copper germanide (P-6m2, No. 187) by r2SCAN+D3(BJ) (remark: doubtful) => average electron speed at the Fermi level 8.849 10⁵ m/s
L10 NiCu by DFT-PBE => average electron speed at the Fermi level 2.691 10⁵ m/s
FeCoPdNi (P4mm, No. 99) by DFT (LDA) (remark: doubtful) => average electron speed at the Fermi level 2.306 10⁵ m/s
TiS (P-6m2) by DFT-PBE => average electron speed at the Fermi level 2.528 10⁵ m/s
Pt2CuIn (P4/mmm), +2% uniaxial strain along [100], other dimensions held by DFT-PBE (remark: doubtful) => average electron speed at the Fermi level 5.620 10⁵ m/s
PtCoO2 (R-3m, No. 166), -0.75% isotropic strain within the (0001) plane by DFT-PBE => average electron speed at the Fermi level 5.369 10⁵ m/s, elastic strain energy 1.740 meV/atom, ⟨σ∥⟩ (tension positive) -3.181 GPa
Heusler Co2FeSi by TPSS => average electron speed at the Fermi level 3.621 10⁵ m/s, highest spin moment of any atom 2.842 μB; vs experimental value: ordered moment 2.6 μB (L2_1 full Heusler, for Fe, 300 K, XMCD at L2)
CdSnTe2 (P4mm, No. 99) by DFT-PBE (remark: doubtful) => average electron speed at the Fermi level 4.434 10⁵ m/s
Mo2CoNi (Pmmm) by DFT (LDA) (remark: doubtful) => average electron speed at the Fermi level 3.225 10⁵ m/s
ordered Hf0.5Ti0.5N (P-6m2, No. 187) by rSCAN (remark: doubtful) => average electron speed at the Fermi level 4.222 10⁵ m/s
manganese telluride (P63/mmc, No. 194), -1% isotropic strain within the (0001) plane by WC => average electron speed at the Fermi level 3.212 10⁵ m/s, highest spin moment of any atom 3.703 μB; vs experimental value: MnTe (P63/mmc): ordered moment 4.62 μB (for Mn, at 2 K, by neutron diffraction, on a single crystal)
LiIn3 (Pm-3m, No. 221) by DFT (LDA) (remark: doubtful) => average electron speed at the Fermi level 12.02 10⁵ m/s